InAlPAs in Cc, (010)-oriented surface, d_slab = 12.2 Å by PBEsol -> calculated Eg^dir 1.506 eV
Li₂PdO₂ in Immm by r²SCAN -> calculated Eg^dir 2.159 eV
alpha-quartz SiO₂ by HSEsol -> calculated Eg^dir 7.777 eV [expt.: SiO2 (P42/mnm): optical gap 8.75 eV (single crystal, 290 K, optical absorption threshold)]
SnSe₂ in I4̄2d, (110)-oriented surface, d_slab = 22.3 Å by r²SCAN -> calculated Eg^dir 1.480 eV [expt.: bulk SnSe2 (CdI2 type, P-3m1): smallest direct gap 1.97 eV (single crystal, 77 K, allowed direct transitions, optical absorption edge)]
ZnI₂ in P4₂/nmc, two-dimensional (2D) nanosheet, 2L by rVV10 -> calculated Eg^dir 2.228 eV [expt.: bulk ZnI2 (I41/acd): band gap 4.75 eV]
LiOH in P4/nmm, two-dimensional (2D) nanosheet, 4L by LDA -> calculated Eg^dir 3.810 eV
Cu₂InAlO₄ in P3̄m1, (112̄0)-oriented surface, d_slab = 4.7 Å by PBE -> calculated Eg^dir 0.382 eV
Bi₄SSe₃Te₂ in C2/m, two-dimensional (2D) nanosheet, layer count 1 by PBE0@PBE -> calculated Eg^dir 2.168 eV